| Compound | Symmetry | Case | lab value | Functional | Volume [Å^3/atom] |
|---|---|---|---|---|---|
| hcp osmium | - | - | volume = 13.98 Å³/atom (diffraction) | DFT (PBE) | 14.3 |
| Ga6 S5 Se1 | Cm | - | - | PBE+D3(BJ) | 22.3 |
| GaIn3As4 | Pmm2 | - | - | SevenNet-0 (machine-learned potential) | 28.1 |
| TiW | Pm-3m | +1% biaxial strain in the (001) plane | - | DFT (PBE) | 16.1 |
| Al3BP4 | P-43m | - | - | DFT-LDA | 17.6 |
| NaCdP | P63mc | - | - | PET-MAD-S 1.6 (machine-learned potential) | 25.3 |
| Fe2 Si5 | P4/mmm | +1.5% biaxial strain in the (001) plane | - | PET-OMAD-S (machine-learned potential) | 13.2 |
| rhombohedral Bi | R-3m | - | volume = 35.39 Å³/atom (diffraction) | DFT (PBE) | 36.9 |
| Ag1 Au2 Pt3 | C2 | +0.8% biaxial strain in the (001) plane | - | EAM (force field) | 15.7 |
| Br8 Cs4 Fe1 Li1 | P4/mmm | +4.5% biaxial strain in the (001) plane | - | DFT (PBEsol) | 44.9 |
| S3 Se1 Sn1 Ti1 | P3m1 | - | - | r2SCAN+rVV10 | 22.0 |
| As3 Ga1 In2 | Imm2 | - | - | DFT (PBEsol) | 26.3 |
| 15R-carborundum | R3m | - | SiC (P3m1): volume = 10.35 Å³/atom (diffraction) | SevenNet-l3i5 (machine-learned potential) | 10.5 |
| In3PAs2 | P3m1 | +1% uniaxial strain along [0001] | - | PET-OMat-S (machine-learned potential) | 28.7 |
| Pt2NiGe2 | Amm2 | - | - | PET-OMAD-S (machine-learned potential) | 14.9 |
| S1 Se1 Sn1 | P2/m | +2% uniaxial strain along [001] | - | PBE+D3(BJ) | 24.3 |